Formula & Space group & System & Method & Result & lab value \\
\hline
stannite-type GaZn$_2$CuSe$_4$ & - & carriers: electrons & full matrix elements in PBEsol, on HSE06's bands & electron mobility μ$_e$ (full matrix elements) 1300 cm²/Vs & - \\
K4ZnSeS2 & P21 & (011) surface & r2SCAN & surface energy per unit area 0.23 J/m² & - \\
tetragonal BeGeN$_2$ & P-4m2 & - & HSE06 & theoretical VBM–CBM gap 4.36 eV & BeGeN2 (Pmc21): band gap 4.9 eV (powder, diffuse reflectance) \\
HBO2 & Cc & - & r2SCAN & net magnetic moment μ 0.00 μB per atom & - \\
orthorhombic TiGe$_2$O$_6$ & Cmmm & - & r2SCAN & bulk modulus 243 GPa & - \\
tetragonal cesium tantalum oxide CsTaO$_3$ & P4mm & - & r2SCAN & theoretical density 6.65 g/cm^3; decomposition energy (negative if stable) 58 meV atom⁻¹; cohesive energy 6.23 eV/atom & - \\
monoclinic sodium copper aluminum telluride NaCuAl$_2$Te$_4$ & Pc & - & r2SCAN+rVV10 & formation energy from the elements -0.55 eV/atom & - \\
trigonal Hf$_3$Te$_5$S & P3m1 & - & r2SCAN & formation energy from the elements -1.11 eV/atom & - \\
ThCu2Sn2 & P4/nmm & - & r2SCAN+rVV10 & atomic volume 20.5 Å^3/atom & - \\
zircon-type ScAsO$_4$ & I4$_1$/amd & - & r2SCAN & α$_V$/3 at 300 K (r2SCAN, full QHA) 5.0 ×10⁻⁶ K⁻¹; proportion of the positive part of the thermal expansion coefficient α at 300 K cancelled by phonons with Grüneisen parameter γ < 0, from the r2SCAN functional 10 %; ratio of lattice thermal conductivity to coefficient of linear thermal expansion at 300 K (r2SCAN) 2.10 MW/m & - \\
monoclinic TeSe$_2$ & P2/c & - & HSE06 & theoretical VBM–CBM gap 1.36 eV & - \\
rhombohedral intermetallic MgZr$_3$Ni$_8$ & R3m & - & r2SCAN & theoretical VBM–CBM gap 0.00 eV & - \\
tetragonal strontium copper oxide Sr$_5$Cu$_2$O$_8$ & I4/mmm & - & Boltzmann equation in r2SCAN+U & relative contribution of phonon coherences to the lattice thermal conductivity at 300 K (BTE, r2SCAN+U) 9.13 %; κ$_{lat}$ anisotropy ratio (max/min) at 300 K from BTE calculations using r2SCAN with a Hubbard U correction 1.20; smallest principal value of the lattice thermal conductivity tensor at 300 K from the Boltzmann transport equation with r²SCAN+U 4.52 W/m-K; r2SCAN+U average phonon linewidth-to-frequency ratio at 300 K 2.5 %; average lattice thermal conductivity at 300 K (r2SCAN+U) 4.81 W/m-K & - \\
cubic SnGeBr$_8$ & F-43m & - & r2SCAN+rVV10 & theoretical VBM–CBM gap 2.33 eV & - \\
orthorhombic LiSiB$_6$ & Imma & - & r2SCAN+rVV10 with the gap of HSE06, with independent particles & highest principal refractive index n$_{max}$ (λ → ∞) 2.82; Wemple–DiDomenico oscillator energy 6.3 eV & - \\
triclinic W$_2$Mg$_2$YHoLi$_2$N$_8$ & P1 & - & r2SCAN & atomic volume 13.6 Å^3/atom & - \\
(102) orthorhombic Bi$_2$PbTe$_2$Se$_2$ surface & Pnma & - & r2SCAN+rVV10 & surface energy per unit area 0.37 J/m² & - \\
trigonal Pt$_2$SiS$_6$ & P-31m & - & r2SCAN+rVV10 & G 33 GPa; modulus of elasticity 80 GPa & - \\
monoclinic ScOI & P2$_1$/c & - & r2SCAN+rVV10 & formation energy from the elements -2.83 eV/atom & - \\
tetragonal barium lead germanide Ba$_2$PbGe$_2$ & P4/mbm & - & r2SCAN & formation energy from the elements -0.61 eV/atom & - \\
rhombohedral lutetium bismuth oxide LuBiO$_3$ & R3c & - & r2SCAN & atomic volume 15.2 Å^3/atom & - \\
CaFeH3 & Pm-3m & (110) surface & r2SCAN & surface energy per unit area 1.24 J/m² & - \\
CdVO3 & Pnma & - & derived from displacements and Berry phases for the dielectric response (r2SCAN+U) & mean wavenumber of the polar vibrational modes 182 cm^-1 & - \\
rhombohedral Nb$_3$Zr$_2$C$_4$O & R-3m & - & PBEsol & atomic volume 11.5 Å^3/atom & - \\
(01-15) rhombohedral niobium nitride NbN surface & R-3m & - & PBEsol & surface energy per unit area 1.98 J/m² & - \\
GeNb2Te4 & P21/c & - & r2SCAN+rVV10 & theoretical VBM–CBM gap 0.10 eV & - \\
(11-22) trigonal barium germanide BaGe$_2$ surface & P-3m1 & - & r2SCAN & surface energy per unit area 0.52 J/m² & - \\
tetragonal TiCu$_4$Te$_2$Se$_2$ & P-4m2 & temperature: 300 & Boltzmann equation in PET-MAD, on a structure that the potential relaxed and DFT didn't & relative weight of the Wigner coherence term in κ$_{lat}$ at 300 K (BTE with an ML interatomic potential) 5.01 %; fractional four-phonon scattering rate Γ$_4$/Γ$_{tot}$ of heat-carrying phonons at 300 K from the Boltzmann transport equation (BTE) using an ML interatomic potential 12.0 %; phonon mean free path at 50% cumulative lattice thermal conductivity at 300 K (BTE, machine-learning potential) 64.9 nm; lattice thermal conductivity along the a axis at 300 K from the Boltzmann transport equation with a machine learning interatomic potential 2.71 W/m-K; phononic thermal conductivity κ$_{ph}$ parallel to the crystallographic b axis at 300 K from the BTE with a machine learning potential (MLP) 2.71 W/m-K; phonon thermal conductivity along the c axis at 300 K from the BTE with an ML potential 2.62 W/m-K & - \\
tetragonal vanadium ruthenium silicide V$_2$RuSi & P4$_1$22 & - & r2SCAN & atomic volume 12.7 Å^3/atom & - \\
Rb2WO3(TeO3) & P213 & temperature: 300 & HSE06 & lattice thermal conductivity along the most conductive direction at 300 K from the Boltzmann transport equation with HSE06 0.67 W/m-K; average lattice thermal conductivity without isotope scattering at 300 K from the Boltzmann transport equation using HSE06 0.67 W/m-K; HSE06-BTE ratio of four-phonon to total scattering for heat-conducting modes at T = 300 K 27.4 %; MFP below which phonons contribute 50% of κ$_{lat}$ at 300 K (HSE06, BTE) 5.0 nm; a-axis lattice thermal conductivity at 300 K (BTE, HSE06) 0.67 W/m-K; κ$_L$ along b at 300 K (BTE, HSE06) 0.67 W/m-K & - \\
tetragonal MgRbCsGeTe$_4$ & I-4 & - & r2SCAN+rVV10 & theoretical minimum direct energy gap 1.58 eV & - \\
monoclinic barium yttrium aluminum oxide Ba$_2$YAlO$_5$ & P2$_1$/c & - & r2SCAN & net magnetic moment μ 0.00 μB per atom & - \\